compound, symmetry, case, theory, result, experiment
(101) φ-AgIn2 surface, -, film 4.4 angstroms in thickness, PBE, vacuum work function 4.02 eV, -
4H-tin(IV) sulfide, "P63mc, No. 186", "freestanding sheet, thickness of 4 layers", LDA, theoretical band gap E_g 1.06 eV, "bulk SnS2 (4-layer polytype, P63mc): band gap = 2.22 eV (optical absorption)"